Simulation summary

GeO2 (germanium(IV) oxide) in Fddd by DFT-PBEsol -> average lattice thermal conductivity at 300 K 31.17 W/(m·K), phonon thermal conductivity κph in the plane normal to c at 300 K 32.04 W/(m·K), c-axis lattice thermal conductivity at 300 K 29.43 W/(m·K), average κL at 300 K (isotopically pure) 32.12 W/(m·K) [measured: GeO2 (P42/mnm): thermal conductivity 52.9 W/(m K) (film, 1100 nm, along c, 300 K, time-domain thermoreflectance)]
β-Ge3N4 in P63/m by PET-OMat-S (machine-learned potential) -> average lattice thermal conductivity at 300 K 45.81 W/(m·K), phonon thermal conductivity κph in the plane normal to c at 300 K 29.60 W/(m·K), c-axis lattice thermal conductivity at 300 K 78.25 W/(m·K), average κL at 300 K (isotopically pure) 52.31 W/(m·K)
ScTaO4 (scandium orthotantalate) in P2_1/c by DFT-PBEsol (remark: doubtful: two programs disagree under PBEsol) -> average lattice thermal conductivity at 300 K 8.923 W/(m·K), average κL at 300 K (isotopically pure) 8.926 W/(m·K)
Al3GaN4 in P3m1, at 5 GPa by PET-OMat-S (machine-learned potential) -> average lattice thermal conductivity at 300 K 155.7 W/(m·K), phonon thermal conductivity κph in the plane normal to c at 300 K 193.0 W/(m·K), c-axis lattice thermal conductivity at 300 K 80.93 W/(m·K), average κL at 300 K (isotopically pure) 162.6 W/(m·K)
ScAuS2 in R-3m by DFT (r2SCAN) (remark: doubtful) -> average lattice thermal conductivity at 300 K 7.739 W/(m·K), c-axis lattice thermal conductivity at 300 K 9.263 W/(m·K), average κL at 300 K (isotopically pure) 7.756 W/(m·K)
θ-Al2O3 in C2/m by PET-OMAD-S (machine-learned potential) -> average lattice thermal conductivity at 300 K 34.67 W/(m·K), average κL at 300 K (isotopically pure) 34.73 W/(m·K) [measured: Al2O3 (alumina): thermal conductivity 30 W/(m K) (ceramic, 298 K)]
Ag2ScAlO4 in P-3m1, 1 + 1 superlattice by PET-OMat-S+D3(BJ) (machine-learned potential) -> average lattice thermal conductivity at 300 K 18.34 W/(m·K), phonon thermal conductivity κph in the plane normal to c at 300 K 18.48 W/(m·K), c-axis lattice thermal conductivity at 300 K 18.07 W/(m·K), average κL at 300 K (isotopically pure) 18.47 W/(m·K)
dolomite MgCaC2O6 in R-3, +1.5% uniaxial strain along [0001] by PET-OMAD-S (machine-learned potential) -> average lattice thermal conductivity at 300 K 5.785 W/(m·K), phonon thermal conductivity κph in the plane normal to c at 300 K 5.974 W/(m·K), c-axis lattice thermal conductivity at 300 K 5.408 W/(m·K), average κL at 300 K (isotopically pure) 5.817 W/(m·K) [measured: unstrained MgCaC2O6 (dolomite, R-3): thermal conductivity 5.5 W/(m K) (polycrystal, 298 K, average over crystal orientations), thermal conductivity 4.7 W/(m K) (single crystal, in the basal plane, 298 K), thermal conductivity 4.3 W/(m K) (single crystal, along c, 298 K)]
MgHg3S4 in P-43m by DFT-PBEsol (remark: doubtful: two programs disagree under PBEsol) -> average lattice thermal conductivity at 300 K 1.021 W/(m·K), average κL at 300 K (isotopically pure) 1.022 W/(m·K)
InAlN2 in R-3m, +3.6% biaxial strain in the (0001) plane by DFT (r2SCAN) (remark: doubtful) -> average lattice thermal conductivity at 300 K 5.217 W/(m·K), phonon thermal conductivity κph in the plane normal to c at 300 K 4.597 W/(m·K), c-axis lattice thermal conductivity at 300 K 6.457 W/(m·K), average κL at 300 K (isotopically pure) 5.219 W/(m·K)
ScGaAl2N4 in P3m1, -1% uniaxial strain along [0001] by PET-OMat-S (machine-learned potential) -> average lattice thermal conductivity at 300 K 68.78 W/(m·K), phonon thermal conductivity κph in the plane normal to c at 300 K 86.54 W/(m·K), c-axis lattice thermal conductivity at 300 K 33.27 W/(m·K), average κL at 300 K (isotopically pure) 70.28 W/(m·K)
Li4NCl in R-3m by PET-OMat-S (machine-learned potential) -> average lattice thermal conductivity at 300 K 2.477 W/(m·K), phonon thermal conductivity κph in the plane normal to c at 300 K 2.803 W/(m·K), c-axis lattice thermal conductivity at 300 K 1.826 W/(m·K), average κL at 300 K (isotopically pure) 2.499 W/(m·K)